{"formula": "Sr2TiCoO6", "sg": "P4/mmm", "case": "+4.5% uniaxial strain along [001], other dimensions held", "xc": "GGA-PBEsol", "DOS within ~0.2 eV of E_F [states/eV per atom]": 0.518, "degree of spin polarisation around E_F [%]": -89.27, "uniaxial stress (tension positive) [GPa]": 10.35}
{"formula": "Lu2SbBi", "sg": "R-3m", "xc": "revPBE+D3(BJ)", "remark": "doubtful: it includes the strain energy of another functional's geometry", "enthalpy of formation [eV per atom]": -0.90}
{"formula": "Au3Bi", "sg": "Fm-3m", "xc": "GGA-PBEsol", "remark": "doubtful", "DOS within ~0.2 eV of E_F [states/eV per atom]": 0.417}
{"formula": "PtPdSe₃S", "sg": "P2₁, no. 4", "case": "+3% uniaxial deformation along [010]", "xc": "GGA-PBEsol", "remark": "doubtful: the gap is so narrow that the bands may be crossed or inverted", "calculated minimum direct band gap [eV]": 0.415}
{"formula": "InGaAl₂Se₆", "sg": "Cm, no. 8", "case": "+1.2% isotropic strain within the (001) plane", "xc": "GGA-PBE", "CBM effective mass [mₑ]": 0.24}
{"formula": "TiZr₂N₃", "sg": "P-3m1, no. 164", "xc": "TPSS", "enthalpy of formation [eV per atom]": -1.80}
{"formula": "HfSnSO", "sg": "P3m1", "xc": "LDA", "remark": "without LO-TO splitting", "ω_max(Γ) [cm-1]": 436}
{"formula": "Si2GeC", "sg": "Cm", "case": "+1% uniaxial strain along [010]", "xc": "GGA-PBEsol", "a-axis lattice constant [Å]": 12.55, "lattice parameter b [Å]": 3.485, "lattice constant c [Å]": 6.096, "mass density [g/cm3]": 3.870, "average distance from each atom to its closest neighbor [Å]": 2.039, "shortest C nearest-neighbour distance [Å]": 1.898}
{"formula": "Ge₉Si", "sg": "R3m, no. 160", "xc": "LDA", "calculated minimum direct band gap [eV]": 0.415}
{"formula": "MgGaAlSe4", "sg": "I-4", "case": "at 1 GPa", "xc": "r²SCAN", "CBM effective mass [mₑ]": 0.25}
{"formula": "Fe₂Ru₃Ni₃", "sg": "Pmmm, no. 47", "case": "lattice fixed to that of Fe₂Co₃Ni₃", "xc": "GGA-PBEsol", "average distance from each atom to its closest neighbor [Å]": 2.448, "average of the 12 shortest interatomic distances from the Ru site [Å]": 2.470}
{"formula": "ScAl₃O₆", "sg": "R3, no. 146", "xc": "GGA-PBE", "CBM effective mass [mₑ]": 2.54}
{"formula": "RbMg₂BO₃F₂", "sg": "R32, no. 155", "xc": "GGA-PBE", "enthalpy of formation [eV per atom]": -2.81}
{"formula": "rock salt germanium(II) telluride", "xc": "LDA", "speed of sound (longitudinal, polycrystalline) [km s⁻¹]": 4.333, "polycrystalline transverse sound velocity [km s⁻¹]": 2.697, "Debye characteristic temperature from elastic data [K]": 302.7, "experiment": "GeTe (R3m): longitudinal speed of sound 3.3 km/s (polycrystal, resonant ultrasound spectroscopy), transverse speed of sound 1.8 km/s (polycrystal, resonant ultrasound spectroscopy); GeTe (trigonal, distorted NaCl, R3m): Debye temperature 205 K (calorimetric, 3-D Debye fit to heat capacity, 50 K to room temperature)"}
{"formula": "Ta2Nb3C2N3", "sg": "Amm2", "case": "+2% biaxial strain in the (001) plane, other dimensions held", "xc": "r²SCAN", "DOS within ~0.2 eV of E_F [states/eV per atom]": 0.504, "mean in-plane normal stress in the tension-positive convention [GPa]": 14.84}
{"formula": "stannite copper cadmium tin selenide", "case": "-0.8% isotropic strain within the (001) plane", "xc": "r²SCAN", "remark": "without LO-TO splitting", "ω_max(Γ) [cm-1]": 230}
{"formula": "MgZnO₂", "sg": "P-4m2, no. 115", "xc": "GGA-PBE", "calculated minimum direct band gap [eV]": 1.889, "experiment": "MgZnO2 (alloy, P63mc): band gap 4.5 eV (film)"}
{"formula": "YCuOS", "sg": "Pmm2, no. 25", "xc": "GGA-PBE", "lowest q = 0 optical phonon frequency ν_opt (minus sign if imaginary) [cm-1]": 75.07}
{"formula": "K₂CuBiBr₆", "sg": "Fm-3m, no. 225", "case": "under 4 GPa pressure", "xc": "GGA-PBE", "a-axis lattice constant [Å]": 10.63, "mass density [g/cm3]": 4.591, "average distance from each atom to its closest neighbor [Å]": 2.799, "shortest Cu nearest-neighbour distance [Å]": 2.525, "d_max from Cu to its first coordination shell [Å]": 2.525, "ΔV/V_0 [%]": -11.12}
{"formula": "CrB-type nickel monoboride", "xc": "r²SCAN", "DOS within ~0.2 eV of E_F [states/eV per atom]": 0.263, "average Fermi velocity [10⁵ m/s]": 5.239}
{"formula": "MoWSe₄", "sg": "P-3m1, no. 164", "xc": "r2SCAN+D3(BJ)", "volume [A^3/atom]": 20.5}
{"formula": "Sc₄In₃YN₈", "sg": "Pm, no. 6", "case": "-1.6% isotropic strain within the (001) plane", "xc": "r²SCAN", "a-axis lattice constant [Å]": 5.583, "lattice parameter b [Å]": 3.226, "lattice constant c [Å]": 10.85, "mass density [g/cm3]": 6.252, "average distance from each atom to its closest neighbor [Å]": 2.262, "shortest In nearest-neighbour distance [Å]": 2.265}
{"formula": "pentatitanium trisilicide (Ti₅Si₃)", "sg": "P6₃/mcm, no. 193", "xc": "WC", "DOS within ~0.4 eV of E_F [states/eV per atom]": 0.721}
{"formula": "Ba2Sb", "sg": "I4/mmm", "case": "+1.8% shear strain between [110] and [001]", "xc": "GGA-PBE", "average distance from each atom to its closest neighbor [Å]": 3.582, "shortest Sb nearest-neighbour distance [Å]": 3.544, "d_max from Sb to its first coordination shell [Å]": 3.879}